DFT results

| formula | symmetry | case | theory | remark | result | experiment |
|---|---|---|---|---|---|---|
| ScBN$_2$ | C2/m | - | rVV10 | - | density 3.655 g/cm³; mean distance to the nearest neighbour 1.656 Å; lattice constant a 11.23 Å; lattice constant b 2.710 Å; lattice constant c 5.552 Å; β of the conventional cell 115.7 ° | - |
| In$_2$YN$_3$ | P-3m1 | - | PBE | - | density 7.332 g/cm³; mean distance to the nearest neighbour 2.387 Å; lattice constant a 3.408 Å; lattice constant c 8.117 Å; mean distance from the In site to its 6 nearest neighbours 2.386 Å | - |
| ZnCaGeSe$_3$ | P-6 | - | PBE | - | density 4.538 g/cm³; mean distance to the nearest neighbour 2.681 Å; lattice constant a 6.907 Å; lattice constant c 3.676 Å; mean distance from the Zn site to its 6 nearest neighbours 2.722 Å | - |
| RuHfN$_2$ | P4/mmm | - | PBEsol | - | density 12.10 g/cm³; mean distance to the nearest neighbour 2.190 Å; lattice constant a 3.104 Å; lattice constant c 4.380 Å; mean distance from the Ru site to its 6 nearest neighbours 2.193 Å | - |
| SrZn3O4 | R-3m | - | PBEsol | - | density 6.414 g/cm³; mean distance to the nearest neighbour 2.214 Å; lattice constant a 3.198 Å; lattice constant c 30.50 Å; mean distance from the Zn site to its 6 nearest neighbours 2.185 Å | - |
| TaTiGe$_2$ | Cmmm | - | PBEsol | - | density 9.691 g/cm³; mean distance to the nearest neighbour 2.594 Å; lattice constant a 3.595 Å; lattice constant b 4.698 Å; lattice constant c 7.589 Å; mean distance from the Ta site to its 12 nearest neighbours 2.889 Å | - |
| Zn$_2$Pb$_3$S$_4$Se | R3m | - | PBE | - | density 6.159 g/cm³; mean distance to the nearest neighbour 2.556 Å; lattice constant a 4.098 Å; lattice constant c 53.36 Å; mean distance from the Zn site to its 6 nearest neighbours 2.972 Å | - |
| RuBiO3 | R-3 | - | PBE+D3(BJ) | - | density 8.117 g/cm³; mean distance to the nearest neighbour 2.059 Å; lattice constant a 5.264 Å; lattice constant c 18.32 Å; mean distance from the Ru site to its 6 nearest neighbours 2.034 Å | - |
| GaIn$_2$Sb$_2$As | Imm2 | - | PBEsol | - | density 5.627 g/cm³; mean distance to the nearest neighbour 2.665 Å; lattice constant a 4.403 Å; lattice constant b 4.424 Å; lattice constant c 18.72 Å; mean distance from the Sb site to its 4 nearest neighbours 2.754 Å | - |
| GaInSeTe | P4/mbm | - | PBE | - | density 5.607 g/cm³; mean distance to the nearest neighbour 2.701 Å; lattice constant a 8.367 Å; lattice constant c 6.617 Å | - |
| SnInNiMn | F-43m | - | PBE | - | density 7.892 g/cm³; mean distance to the nearest neighbour 2.873 Å; lattice constant a 6.636 Å; mean distance from the In site to its 8 nearest neighbours 2.873 Å | - |
| orthorhombic perovskite lanthanum scandium oxide | - | - | PBE | - | density 5.672 g/cm³; mean distance to the nearest neighbour 2.172 Å; lattice constant a 5.843 Å; lattice constant b 8.151 Å; lattice constant c 5.700 Å; mean distance from the Sc site to its 6 nearest neighbours 2.126 Å | density = 5.786 g/cm³ (perovskite, from unit-cell volume), a = 5.794, b = 8.095, c = 5.678 Å (295 K, on the paper's own axes) |
| TiSi$_3$O$_8$ | P3 | - | PBEsol | - | density 2.049 g/cm³; mean distance to the nearest neighbour 1.643 Å; lattice constant a 5.214 Å; lattice constant c 8.952 Å | - |
| AgTi$_3$ | Pm-3m | biaxial ε$_∥$ = +2%, (001) plane | PBE | - | density 6.001 g/cm³; mean distance to the nearest neighbour 2.887 Å; shortest distance from Ag to its first shell of neighbours 2.887 Å; longest distance from Ag to its first shell of neighbours 2.955 Å; strain normal to the (001) plane -2.787 % | - |
| CrNbC | P3m1 | - | PBE | - | density 7.230 g/cm³; mean distance to the nearest neighbour 2.050 Å; lattice constant a 3.016 Å; lattice constant c 4.576 Å; mean distance from the Cr site to its 3 nearest neighbours 1.987 Å | - |
| GaInNAs | P3m1 | - | PBE | - | density 5.747 g/cm³; mean distance to the nearest neighbour 2.268 Å; lattice constant a 3.755 Å; lattice constant c 12.94 Å; mean distance from the N site to its 4 nearest neighbours 2.177 Å | - |
| ordered CuS$_{0.8}$Se$_{0.2}$ | R3m | - | PBE | - | density 4.752 g/cm³; mean distance to the nearest neighbour 2.264 Å; lattice constant a 3.696 Å; lattice constant c 46.51 Å; mean distance from the Cu site to its 4 nearest neighbours 2.287 Å | - |
| V$_3$NbSi$_3$Ge | Pm | - | PBEsol | - | density 6.028 g/cm³; mean distance to the nearest neighbour 2.528 Å; lattice constant a 4.653 Å; lattice constant b 3.043 Å; lattice constant c 7.834 Å; β of the conventional cell 90.06 ° | - |
| ordered Sn$_{1.5}$Ge$_{1.5}$P$_4$ | R3 | - | PBE | - | density 4.230 g/cm³; mean distance to the nearest neighbour 2.421 Å; lattice constant a 12.17 Å; lattice constant c 7.540 Å; mean distance from the P site to its 3 nearest neighbours 2.477 Å | - |
| tetragonal bismuth(III) oxybromide | - | - | PBE+D3(BJ) | - | density 8.042 g/cm³; mean distance to the nearest neighbour 2.623 Å; lattice constant a 3.940 Å; lattice constant c 8.109 Å; mean distance from the Br site to its 17 nearest neighbours 3.601 Å | density = 8.08 g/cm³ (288 K), a = 3.916, c = 8.077 Å (PbFCl type) |
| CoLiF$_4$ | I4$_1$/amd | - | PBE | - | density 3.048 g/cm³; mean distance to the nearest neighbour 1.842 Å; lattice constant a 6.416 Å; lattice constant c 7.511 Å; mean distance from the Co site to its 4 nearest neighbours 1.827 Å | - |
| AgNi3In2 | P-6m2 | - | PBEsol | - | density 8.739 g/cm³; mean distance to the nearest neighbour 2.567 Å; lattice constant a 5.106 Å; lattice constant c 4.323 Å; mean distance from the Ag site to its 9 nearest neighbours 2.724 Å | - |
| Au3Al2GaSe6 | Cm | - | PBEsol | - | density 6.604 g/cm³; mean distance to the nearest neighbour 2.439 Å; lattice constant a 7.266 Å; lattice constant b 12.63 Å; lattice constant c 6.960 Å; β of the conventional cell 110.7 ° | - |
| ZrC (zirconium(IV) carbide) | P6$_3$/mmc | - | PBEsol | - | density 5.718 g/cm³; mean distance to the nearest neighbour 2.223 Å; lattice constant a 3.850 Å; lattice constant c 4.671 Å; mean distance from the Zr site to its 4 nearest neighbours 2.251 Å | ZrC (cubic face-centered, Fm-3m): density = 6.6 g/cm³ |
| ZrO2 | Pca21 | - | PBE | - | density 5.929 g/cm³; mean distance to the nearest neighbour 2.070 Å; lattice constant a 5.309 Å; lattice constant b 5.085 Å; lattice constant c 5.114 Å; shortest distance from Zr to another atom 2.040 Å | a = 5.26, b = 5.068, c = 5.077 Å (diffraction, on the paper's own axes); ZrO2 (phase not stated): density = 6.1 g/cm³ (structural zirconia ceramic) |
| Al$_2$NdBO$_6$ | R32 | - | PBEsol | not the ground state | density 5.233 g/cm³; mean distance to the nearest neighbour 1.700 Å; lattice constant a 4.923 Å; lattice constant c 13.84 Å; mean distance from the Nd site to its 3 nearest neighbours 2.150 Å | - |
| BaSiSb2 | P3m1 | - | PBEsol | - | density 4.995 g/cm³; mean distance to the nearest neighbour 2.765 Å; lattice constant a 4.007 Å; lattice constant c 9.778 Å; mean distance from the Ba site to its 4 nearest neighbours 3.434 Å | - |
| MgSiAs2 | R-3m | - | PBEsol | - | density 4.495 g/cm³; mean distance to the nearest neighbour 2.598 Å; lattice constant a 3.630 Å; lattice constant c 19.64 Å; mean distance from the As site to its 6 nearest neighbours 2.665 Å | - |
| SiO$_2$ (silicon(IV) oxide) | P1 | - | PBE | - | density 1.903 g/cm³; mean distance to the nearest neighbour 1.628 Å; lattice constant a 4.960 Å; lattice constant b 7.138 Å; lattice constant c 7.148 Å; shortest distance from Si to another atom 1.617 Å | density = 2.281 g/cm³ (α-tridymite, triclinic (pseudo-orthorhombic)) |
| MnV$_2$O$_6$ (manganese(II) metavanadate) | C2/m | external pressure of 4 GPa | PBE | - | density 4.252 g/cm³; mean distance to the nearest neighbour 1.767 Å; shortest distance from V to its first shell of neighbours 1.704 Å; longest distance from V to its first shell of neighbours 2.123 Å; change in volume -19.63 % | - |
| CsAlF4 | I-4m2 | - | PBEsol | - | density 3.409 g/cm³ | - |
| Ag (metallic silver) | - | - | PBEsol | - | density 10.76 g/cm³; mean distance to the nearest neighbour 2.866 Å; lattice constant a 4.053 Å; mean distance from the Ag site to its 12 nearest neighbours 2.866 Å | density = 10.49 g/cm³ (cubic), a = 4.089 Å (fcc, in as-prepared multiphase oxide composite powder, XRD Rietveld refinement) |